Zn2SnGeO6 [R3], +0.8% biaxial strain in the (10-10) plane
functional: DFT (PBEsol)
mean electron effective mass: 0.19 electron masses

hexagonal dinickel silicide [P-62m]
functional: DFT (PBEsol)
formation energy: -0.63 eV per atom
lab value: Ni2Si (anti-PbCl2 type, low-temperature form, Pnma): formation enthalpy -132 kJ/mol (298 K)

rock-salt aluminum nitride, -1% biaxial strain in the (001) plane
functional: DFT (PBEsol)
remark: without LO-TO splitting
highest zone-center phonon frequency: 517 cm⁻¹
lab value: AlN (F-43m): highest zone-centre phonon 646 cm⁻¹ (film, infrared spectroscopic ellipsometry)

MnCoC2O6 [R-3]
functional: DFT (PBE)
net magnetic moment: 0.20 μB per atom

cubic cuprous oxide [Pn-3m], +1.5% biaxial strain in the (001) plane, other dimensions held
functional: GW (G₀W₀@PBE)
calculated smallest direct gap: 1.276 eV
lab value: unstrained Cu2O (cuprite, Pn-3m): band gap 2.2 eV

defect chalcopyrite cadmium gallium telluride
functional: DFT (PBE)
lattice constant a: 6.267 Å
lattice constant c: 12.01 Å
density: 5.368 g/cm³
mean distance to the nearest neighbour: 2.700 Å
lab value: a = 6.093, c = 11.81 Å (defect chalcopyrite, 298 K), density 5.77 g/cm³ (defect chalcopyrite)

monoclinic Ge2Sb2SeTe4 [Cm]
functional: DFT (PBEsol)
formation energy: -0.08 eV per atom

monoclinic Ru3RhCo2Al6 [Cm], -3.6% biaxial strain in the (001) plane
functional: DFT (PBEsol)
longest distance from Co to its first shell of neighbours: 2.543 Å
strain normal to the (001) plane: 2.383 %

trigonal Al2Cu [P-3m1], +2.4% biaxial strain in the (0001) plane
functional: DFT (PBE)
volume: 15.3 Å³ per atom
lab value: unstrained Al2Cu (I4/mcm): volume 14.96 Å³/atom (diffraction)

orthorhombic PZT 50/50 [Pmm2]
functional: DFT (PBE)
volume: 14.4 Å³ per atom

hexagonal ordered Ge1.5Si1.5N4 [P-6], at 5 GPa
functional: DFT (PBE)
volume: 11.3 Å³ per atom

monoclinic Y2HfGeO7 [Cm]
functional: DFT (PBE)
volume: 12.8 Å³ per atom

hexagonal silica [P6_522], +1.5% uniaxial strain along [0001], other dimensions held
functional: DFT (PBEsol)
calculated smallest direct gap: 5.834 eV
lab value: unstrained SiO2 (P42/mnm): optical gap 8.75 eV (single crystal, 290 K, optical absorption threshold)

Ge2Sc2Te5 [P-3m1], +2.4% biaxial strain in the (0001) plane, other dimensions held
functional: rVV10
mean distance to the nearest neighbour: 2.989 Å
shortest distance from Ge to its first shell of neighbours: 3.053 Å
longest distance from Ge to its first shell of neighbours: 3.083 Å

orthorhombic ordered InP0.6As0.4 [Imm2]
functional: PET-OMAD-S+D3(BJ) (machine-learned potential)
bulk modulus: 65 GPa

trigonal ordered ZnS0.5Se0.5 [P3m1]
functional: DFT (PBEsol)
bulk modulus: 71 GPa